Calculated properties

Q: What does PBEsol give for C2Ti3Zn MAX phase?
A: The volume per atom is 12 A^3/atom.

Q: What does TM give for tetragonal Ba-Pd-Ga compound BaPdGa3 (I4mm)?
A: The volume per atom is 21 A^3/atom.

Task: estimate the MS2 result for cubic LiYPdSi (lithium yttrium palladium silicide) (F-43m).
Answer: volume per atom 17 A^3/atom

When Fe (Im-3m) is measured, the volume is 11.77 Å³/atom (300 K, diffraction).
Q: What does EAM (force field) give for hcp Fe (P63/mmc)?
A: The volume per atom is 12 A^3/atom.

Q: What does HSE06 give for tetragonal AgBaFSe (P4/nmm)?
A: The volume per atom is 23 A^3/atom.

Task: estimate the HISS result for hexagonal In-Lu-Zn compound InLuZn (P-62m).
Answer: volume per atom 21 A^3/atom

Task: estimate the HISS result for tetragonal KAuO (potassium gold oxide) (I4/mmm).
Answer: volume per atom 22 A^3/atom

Task: estimate the r2SCAN+rVV10 result for hexagonal SnZnSe2 (tin zinc selenide) (P63mc).
Answer: volume per atom 26 A^3/atom